DFT results

| formula | space group | system | method | remark | calculated VBM–CBM gap [eV] | experiment |
|---|---|---|---|---|---|---|
| Sb | Pm-3m | - | LDA+SOC | - | 0.00 | Sb (amorphous): band gap = 0.1 eV |
| Pb3F5I | Cmc21 | - | HSE06@PBE | - | 3.90 | - |
| VNbTiN3 | P3m1 | - | WC | - | 0.00 | - |
| thortveitite-type indium pyrosilicate | - | at a pressure of 5 GPa | PBE0@PBE | - | 5.47 | - |
| altaite (lead monotelluride) | - | -1% strain applied along the [001] axis | HSE06@PBE | - | 1.12 | unstrained PbTe (rock salt, Fm-3m): band gap = 0.19 eV (4 K, earlier experiment) |
| ZnSe (zinc monoselenide) | P63mc | keeping the ZnS lattice | rev-vdW-DF2 | - | 2.00 | unstrained ZnSe (wurtzite, P63mc): band gap = 2.83 eV (300 K, direct) |
| LiScSTe | Pmm2 | -3% biaxial strain in the (001) plane, other dimensions held | r²SCAN0 | doubtful: the step to a band edge, which was taken from another method's bands, may not hold here | 1.44 | - |
| ZrTe (zirconium monotelluride) | P-6m2 | biaxially strained by +1.5% in the (0001) plane | PBE | - | 0.00 | - |
| AlCu2Ag2 | I4mm | - | r²SCAN+rVV10 | - | 0.00 | - |
| Ba5P4 | Pnma | uniaxial strain ∥ [001]: +1.6%, transverse dimensions constant | PBEsol | - | 0.88 | - |
| NaNdS2 | R-3m | +1% biaxial strain in the (0001) plane | r²SCAN+D3(BJ)-ATM | - | 1.35 | - |
| ordered GaSe0.5S0.5 | P63mc | biaxially strained by -1.5% in the (0001) plane, cell otherwise fixed | HSE06@PBE | - | 2.13 | - |
| HgMnRbCsF6 | P4/nmm | - | HSEsol | - | 1.83 | - |
| 413 MAX phase AlTi4N3 | - | biaxially strained by -2% in the (0001) plane | PBEsol | - | 0.00 | unstrained AlTi4N3 (P63/mmc): band gap = 0 eV (a metal, no gap) |
| ordered Sn0.2Ge0.4Si0.4 | R3m | at a pressure of 2 GPa | PBE | - | 0.00 | - |
| Zn2CuIrLu4 | R-3m | - | optB88-vdW | - | 0.00 | - |
| In7N2P3As2 | Imm2 | - | PBEsol | - | 0.00 | - |
| Mg6Se5Te | R3 | - | LDA | - | 2.31 | - |
| ordered Hg0.5Zn0.5S | P3m1 | biaxially strained by -3.6% in the (0001) plane | PBEsol | - | 0.25 | - |
| InS (indium(II) sulfide) | R3m | - | HSE06+D4 | - | 1.55 | InS (β, orthorhombic, Pnnm): band gap = 2.07 eV (indirect) |
| Sr2ZrSnO6 | P4/mmm | - | PBE | - | 2.36 | - |
| WTeO | - | isolated sheet | HSE06 | - | 0.91 | - |
| Be3CS | P3m1 | biaxially strained by -3.6% in the (0001) plane, cell otherwise fixed | HSE06@PBE | - | 1.97 | - |
| ZrNCl (zirconium chloronitride) | - | isolated sheet, uniaxially strained in-plane by +1.5%, normal to a shortest lattice vector | GLLB-SC | - | 3.58 | - |